At the GGA-PBE level, Cu2GeO2 (C2/c) shows a Debye temperature derived from elastic moduli of 295.6 K.
According to MACE-MPA-0 (machine-learned potential), hexagonal-diamond germanium (P6₃/mmc) (2H diamond input geometry) has a Debye temperature derived from elastic moduli of 349.2 K. When Ge (3-layer polytype, Fd-3m) is measured, the Debye temperature is 360 K (calorimetric, fitted where Cm = half of 3R).
At the GGA-PBE level, wurtzite cadmium telluride (Cmc2₁ starting structure) shows a Debye temperature derived from elastic moduli of 155.2 K. Experimentally, CdTe (phase not stated) has a Debye temperature of 158 K (low-temperature limit).
At the GGA-PBE level, Ge₂SnTiO₆ (R3m) shows a Debye temperature derived from elastic moduli of 376.9 K.
According to SevenNet-l3i5 (machine-learned potential), OsFe₂Pt intermetallic (P4/mmm) (remark: doubtful: it relaxed to a cell whose proportions differ from the given one's by over 8%) has a Debye temperature derived from elastic moduli of 218.4 K.
At the PET-OMAD-S+D3(BJ) (machine-learned potential) level, AlIn₅P₂As₄ (Cm) shows a Debye temperature derived from elastic moduli of 259.5 K.
At the GGA-PBEsol level, ScTaO₄ (scandium tantalate) (Pmn2₁) shows a Debye temperature derived from elastic moduli of 307.0 K.
According to PET-OMat-S (machine-learned potential), GaInNAs (Pmm2) has a Debye temperature derived from elastic moduli of 270.9 K.
According to GGA-PBEsol, ZrSi₅N₈ (R-3m) has a Debye temperature derived from elastic moduli of 1007 K.
At the DFT-LDA level, dhcp La (P63/mmc) (started as P63/mmc) shows a Debye temperature derived from elastic moduli of 159.6 K. In experiments on La (P63/mmc), the Debye temperature is 150 K (compiled low-temperature limit).
At the PET-OMat-S (machine-learned potential) level, NaMnF3 (Pm-3m) shows a Debye temperature derived from elastic moduli of 381.4 K.
At the r2SCAN meta-GGA level, ordered Sn₀.₅Si₀.₅O₂ (Cmmm) (lattice fixed to that of SnGeO₄) shows a Debye temperature derived from elastic moduli of 677.4 K.